{"compound": "TaVO5", "space_group": "Pnma", "system": "(100) surface", "method": "the study of adsorption in HSE06+D4 (starting from r2SCAN's structures)", "adsorption energy of CO by HSE06+D4 [eV]": -0.56}
{"compound": "Y2Ni2Ga", "space_group": "Immm", "method": "r2SCAN", "formation energy [eV/atom]": -0.6}
{"compound": "BeZnSi2As4", "space_group": "I-4", "method": "r2SCAN", "density [g/cm³]": 4.43, "energy above competing phases [meV/atom]": 10, "cohesive energy [eV/atom]": 3.54}
{"compound": "GaGeO3", "space_group": "P-31m", "system": "neutral Ga vacancy (V_Ga), Ga-rich regime", "method": "r2SCAN", "formation energy [eV]": 9.7}
{"compound": "Pb2ZnO5", "space_group": "Cmcm", "method": "QSGW with the vertex", "band gap by QSGW with the vertex [eV]": 1.94, "least direct gap by QSGW with the vertex [eV]": 2.16}
{"compound": "SrLaZnRuO6", "space_group": "Pc", "method": "r2SCAN", "formation energy [eV/atom]": -2.4}
{"compound": "Sc6Sn2O", "space_group": "Fm-3m", "method": "r2SCAN+rVV10", "mean surface energy of the equilibrium shape [J/m²]": 1.21, "share of the equilibrium shape on its main form of face [%]": 64, "flatness of the equilibrium shape": 1, "elongation of the equilibrium shape": 1, "sphericity of the equilibrium shape": 0.94, "formation energy of a 5 nm particle [eV per atom]": -0.963}
{"compound": "FeB-type TiSi", "space_group": "Pnma", "system": "(110) surface", "method": "r2SCAN", "work function [eV]": 4.1}
{"compound": "Pd16S7(111) surface", "space_group": "I-43m", "method": "RPBE", "adsorption energy of O by RPBE [eV]": 1.48, "adsorption energy of C by RPBE [eV]": 3.12, "adsorption energy of C less that of O by RPBE [eV]": 1.637}
{"compound": "Lu2ReC2", "space_group": "Pnma", "method": "r2SCAN", "elongation of the equilibrium shape": 1.08, "flatness of the equilibrium shape": 1.12, "share of the equilibrium shape on its main form of face [%]": 40, "mean surface energy of the equilibrium shape [J/m²]": 1.904, "formation energy of a 5 nm particle [eV per atom]": -0.341, "sphericity of the equilibrium shape": 0.90}
{"compound": "Ba16MnHf7O32", "space_group": "P4/mmm", "method": "PBE0", "remark": "the magnetic order is undecided", "largest atomic moment [μB]": 2.68, "magnetisation [T]": 0.04}
{"compound": "SrTi2O5", "space_group": "Pnma", "method": "HSE06", "formation energy [eV/atom]": -3.3}
{"compound": "ScAsO3", "space_group": "P21/m", "method": "r2SCAN", "net magnetic moment [μB/atom]": 0.0}
{"compound": "Sc4Te4Se", "space_group": "C2/m", "method": "r2SCAN", "bulk modulus [GPa]": 51}
{"compound": "tetraindium tritelluride", "space_group": "Pnnm", "system": "Be in an interstitial position (Be_i)", "method": "a hydrogen-like model (on r2SCAN+rVV10's band mass)", "remark": "a hydrogen-like estimate", "defect's donor level, below the conduction-band bottom [eV]": 0.00, "defect's deepest level, from the nearer band edge [eV]": 0.01}
{"compound": "ZrTiPd(100) surface", "space_group": "Amm2", "method": "r2SCAN+rVV10", "surface energy [J/m2]": 2.0}
{"compound": "NaNdOsH6", "space_group": "F-43m", "system": "without spin polarization", "method": "r2SCAN", "density [g/cm³]": 6.44}
{"compound": "Y4Ni3Ir(001) surface", "space_group": "Pmm2", "system": "without spin polarization", "method": "r2SCAN", "surface energy [J/m2]": 0.9}
{"compound": "YCoSc6Br12", "space_group": "R-3", "method": "r2SCAN+rVV10", "formation energy [eV/atom]": -1.7}
{"compound": "Nb27F", "space_group": "I4/mmm", "system": "without spin polarization", "method": "r2SCAN", "density [g/cm³]": 8.44, "cohesive energy [eV/atom]": 6.32, "states at Fermi level [per eV per atom]": 1.14}
{"compound": "AgCuI2", "space_group": "I-42d", "method": "HSE06", "calculated band gap [eV]": 2.4}
{"compound": "AgAuTe4", "space_group": "P2/c", "experiment": "volume = 27.81 Å³/atom (diffraction)", "method": "r2SCAN", "volume [Å³/atom]": 29}
{"compound": "Hf3CuO(001) surface", "space_group": "Cmcm", "method": "r2SCAN", "work function [eV]": 3.2}
{"compound": "La3NbO7", "space_group": "Cmcm", "method": "r2SCAN for the defects, against the other code's G0W0 band edges", "p-type doping limit above G0W0's valence-band top [eV]": 1.81, "n-type doping limit below G0W0's conduction-band bottom [eV]": 0.25}